| Crystal | Space group | Case | Functional | Remark | Result | experiment |
|---|---|---|---|---|---|---|
| Sn4Au | - | (001) slab, roughly 10 angstroms thick | DFT-PBEsol | - | lattice constant a 6.487 Å; lattice constant b 11.77 Å; mean distance to the nearest neighbour 2.775 Å; height between the outermost atoms 8.722 Å | - |
| MoHfP2 | Imm2 | - | DFT-PBE | - | lattice constant a 3.261 Å; lattice constant b 3.423 Å; lattice constant c 11.58 Å; density 8.647 g/cm³; mean distance to the nearest neighbour 2.507 Å; shortest distance between two atoms 2.451 Å | - |
| SrMg4Ti | P-6m2 | - | DFT (LDA) | - | lattice constant a 5.852 Å; lattice constant c 10.24 Å | - |
| Sn2TaSe6 | P-3m1 | point defect Sc_Sn, site fraction 1/8 | PBE+D3(BJ) | - | lattice constant a 3.693 Å; lattice constant c 18.18 Å; mean distance from the doped site to its 6 nearest neighbours 2.676 Å; change in volume per atom -0.955 % | - |
| Hg2CdTe3 | C2 | point defect Cl_Te (2-fold site), dopant: Cl, 8.33% | DFT-PBE | - | lattice constant a 7.978 Å; lattice constant b 4.723 Å; lattice constant c 10.55 Å; mean distance from the doped site to its 2 nearest neighbours 2.733 Å; change in volume per atom -3.281 % | - |
| ZnSnCTe | I212121 | Sb substituting for Sn, under -1% of biaxial strain in the (001) plane ({001} on the underlying tetragonal axes), 25% Sb | DFT-PBE | - | lattice constant a 5.321 Å; lattice constant b 5.438 Å; lattice constant c 12.30 Å; mean distance from the doped site to its 2 nearest neighbours 2.225 Å; change in volume per atom 0.941 % | - |
| ordered Sn0.5Ge0.25Si0.25O2 | Pmmm | point defect Bi_Sn (site 2 of 2), site fraction 1/8 | DFT-PBE | - | lattice constant a 3.054 Å; lattice constant b 6.460 Å; lattice constant c 6.625 Å; mean distance from the doped site to its 6 nearest neighbours 2.188 Å; change in volume per atom 1.903 % | - |
| MgCd3Zn2O6 | P3m1 | - | DFT (r2SCAN) | - | lattice constant a 3.397 Å; lattice constant c 16.89 Å | - |
| Sc3In3AlN7 | Cm | - | DFT-PBEsol | - | lattice constant a 13.86 Å; lattice constant b 3.179 Å; lattice constant c 7.767 Å | - |
| ordered In0.5Al0.5N | Pna21 | - | DFT (r2SCAN) | - | lattice constant a 5.715 Å; lattice constant b 6.647 Å; lattice constant c 5.362 Å | - |
| ordered InP0.2Sb0.8 | R3m | point defect Sn_Sb (site 4 of 4), site fraction 1/12 | DFT (r2SCAN) | - | lattice constant a 4.533 Å; lattice constant c 56.04 Å; mean distance from the doped site to its 4 nearest neighbours 2.781 Å; change in volume per atom -0.052 % | - |
| Al2YLaO6 | I-42m | - | DFT-PBEsol | - | lattice constant a 5.257 Å; lattice constant c 7.538 Å; density 6.022 g/cm³; mean distance to the nearest neighbour 1.993 Å; mean distance from Al to its 6 nearest neighbours 1.894 Å | - |
| Mn2P | P-62m | point defect B_P (site 1 of 2), dopant: B, 11.1% | DFT-PBE | - | lattice constant a 6.028 Å; lattice constant c 3.240 Å; mean distance from the doped site to its 9 nearest neighbours 2.285 Å; change in volume per atom -2.002 % | - |
| Sn3Au3PdIn | Pm | - | DFT-PBEsol | - | lattice constant a 5.436 Å; lattice constant b 4.321 Å; lattice constant c 14.67 Å; β of the conventional cell 91.85 ° | - |
| ordered Ge2.5Si0.5N4 | I-4 | - | DFT-PBE | - | lattice constant a 6.830 Å; lattice constant c 6.768 Å | - |
| VZrHfN3 | P3m1 | - | DFT-PBE | doubtful | lattice constant a 3.163 Å; lattice constant c 7.553 Å; density 9.200 g/cm³; mean distance to the nearest neighbour 2.190 Å; shortest distance between two atoms 2.126 Å | - |
| V2Zr | I41/amd | point defect Ta_Zr, 25% Ta-doped, under +2.4% (001) epitaxial strain | DFT-PBEsol | - | lattice constant a 5.253 Å; lattice constant c 6.906 Å; mean distance from the doped site to its 16 nearest neighbours 3.015 Å; change in volume per atom -1.452 % | - |
| CaCl2 | Fm-3m | - | DFT-PBEsol | - | lattice constant a 6.624 Å; density 2.536 g/cm³; mean distance to the nearest neighbour 2.868 Å; shortest distance between two atoms 2.868 Å | CaCl2 (Pnnm): density 2.15 g/cm³ (given as specific gravity) |
| MgZn3O4 | Amm2 | - | DFT-PBE | - | lattice constant a 3.294 Å; lattice constant b 7.928 Å; lattice constant c 7.902 Å | - |
| SnSi11 | Cm | - | DFT (r2SCAN) | - | lattice constant a 10.82 Å; lattice constant b 3.895 Å; lattice constant c 13.07 Å | - |
| Mo2NbCN2 | P-6m2 | point defect O_C, site fraction 1/4 | DFT-PBEsol | - | lattice constant a 2.893 Å; lattice constant c 8.490 Å; mean distance from the doped site to its 6 nearest neighbours 2.213 Å; change in volume per atom 0.332 % | - |
| WS3 | Pm-3m | point defect Mo_W, site fraction 1/8 | DFT (r2SCAN) | - | lattice constant a 4.659 Å; mean distance from the doped site to its 6 nearest neighbours 2.336 Å; change in volume per atom 0.060 % | - |
| ordered W0.5Mo0.5Te2 | P-6m2 | point defect Sb_Te (next to 3 Mo), site fraction 1/16 | rev-vdW-DF2 | - | lattice constant a 3.526 Å; lattice constant c 14.00 Å; mean distance from the doped site to its 3 nearest neighbours 2.780 Å; change in volume per atom -1.062 % | - |
| Bi2Te2Se | R-3m | - | PBE+D3(BJ) | - | lattice constant a 4.292 Å; lattice constant c 29.66 Å; density 7.917 g/cm³; mean distance to the nearest neighbour 3.054 Å; mean spacing of the layers 9.886 Å | a = 4.298 Å (tetradymite type), density 7.5 g/cm³ (kawazulite) |
| Lu2ScAlO6 | R3 | - | DFT-PBEsol | - | lattice constant a 5.354 Å; density 7.404 g/cm³; mean distance to the nearest neighbour 2.006 Å; mean distance from Sc to its 6 nearest neighbours 2.143 Å | - |
| wolframite TaInO4 | P2/c | - | DFT-PBEsol | - | lattice constant a 4.841 Å; lattice constant b 5.808 Å; lattice constant c 5.169 Å | a = 4.826, b = 5.775, c = 5.155 Å (wolframite, powder XRD, on the paper's own axes) |
| ordered Ge1.5Sn1.5N4 | P-6 | - | DFT-PBE | - | lattice constant a 8.515 Å; lattice constant c 3.280 Å | - |
| Ta4HfC5 | C2/m | - | DFT-PBEsol | - | lattice constant a 10.49 Å; lattice constant b 3.160 Å; lattice constant c 7.747 Å | - |
| ordered Mg0.5Cd0.25Zn0.25O | P4mm | point defect Au_Zn, site fraction 1/4 | DFT-PBE | - | lattice constant a 3.125 Å; lattice constant c 9.354 Å; mean distance from the doped site to its 5 nearest neighbours 2.355 Å; change in volume per atom 3.471 % | - |
| MoSeTe | - | freestanding sheet | DFT-PBE | - | lattice constant a 3.440 Å; height between the outermost atoms 3.487 Å | - |
| AlZr2HfC4 | Pmmm | - | DFT (r2SCAN) | - | lattice constant a 3.274 Å; lattice constant b 4.612 Å; lattice constant c 6.509 Å | - |
| SnTiS4 | P2/m | - | PBE+D3(BJ) | - | lattice constant a 5.570 Å; lattice constant b 3.524 Å; lattice constant c 6.256 Å | - |